r2SCAN+rVV10 gives BaSrBi6 (space group Fm-3m) a formation energy of -0.53 eV/atom.
r2SCAN, of the electrons alone, at long wavelengths gives orthorhombic calcium azide (space group Fddd) a refractive index of 1.734 and a birefringence of 0.389.
r2SCAN meta-GGA gives Sc2BC2 (space group I4/mmm) a root-mean-square Fermi velocity of 4.49 10⁵ m/s and a ratio of the middle to the lowest plasma frequency of 1.0.
HSE06 hybrid DFT predicts that rhombohedral LiBaCl₃ (space group R-3c) has a calculated band gap of 6.32 eV.
DFT (PBEsol) gives hexagonal PmErCl₆ (space group P-6) a rise of pressure for each kelvin at fixed volume and 300 K by PBEsol of 2.32 MPa/K and an adiabatic warming under pressure at 300 K by PBEsol of 11.0 K/GPa.
r2SCAN meta-GGA predicts that orthorhombic Cu₅Al (space group Pmmn) has a magnetic moment of 0.00 μB/atom.
r2SCAN+D4 predicts that monoclinic antimony thiophosphate (space group C2) has a volume of 24.3 Å³/atom. Experiment gives SbPS4 (P-1) a volume of 25.58 Å³/atom (293 K, diffraction).
r2SCAN with independent particles and HSE06's gap, at 589 nm predicts that tetragonal Sr₃WN₄ (space group P-42₁c) has a birefringence at 589 nm, if that lies below the direct gap of 0.058 and a refractive index at 589 nm, if that lies below the direct gap of 2.43.
Boltzmann equation in PET-MAD, on a structure that the potential relaxed and DFT didn't gives rhombohedral K₃Cu₃P₂ (space group R-3m) (temperature: 300) a mean lattice thermal conductivity at 300 K by the Boltzmann equation in a learned potential of 1.07 W/(m K), a lattice thermal conductivity in its best direction at 300 K by the Boltzmann equation in a learned potential of 1.09 W/(m K), a lattice thermal conductivity in its worst direction at 300 K by the Boltzmann equation in a learned potential of 1.05 W/(m K), a ratio of the best direction's lattice thermal conductivity to the worst's at 300 K by the Boltzmann equation in a learned potential of 1.03, a mean lattice thermal conductivity with one isotope of each element at 300 K by the Boltzmann equation in a learned potential of 1.08 W/(m K) and a mean width of the phonons, as a share of their frequency, at 300 K by the Boltzmann equation in a learned potential of 5.1 %.
DFT (PBEsol) predicts that trigonal KCeNi₂P₂ (space group P-3m1) has a resistivity at 300 K of 24.9 μΩ cm.
r2SCAN meta-GGA predicts that trigonal Mg₇HgTa₄O₁₈ (space group P3) has a volume of 11.2 Å³/atom.
r2SCAN meta-GGA gives orthorhombic SrMg₂Ag₃ (space group Cmmm) a formation energy of -0.22 eV/atom.
r2SCAN+rVV10 gives triclinic Rb₂At₆IBr (space group P1) a volume of 46.3 Å³/atom.
r2SCAN meta-GGA predicts that LuScSe2 (space group P4/mmm) has a density of 7.36 g/cm³, an energy above competing phases of 41 meV/atom, a cohesive energy of 5.13 eV/atom and a states at Fermi level of 0.55 per eV per atom.
r2SCAN meta-GGA predicts that tetragonal SrPb₂Sn (space group P4/mmm) has a magnetic moment of 0.00 μB/atom.
PBEsol, for the best-conducting or the mean polarisation gives tetragonal Sc₅Mo₄Ru₆ (space group I4/mmm) (wavelength: 633, thickness: 10) (remark: above a zero of ε1 at 1.51 eV that is too damped to count) an energy of the lowest plasmon for the best-conducting or the mean polarisation of 10.96 eV.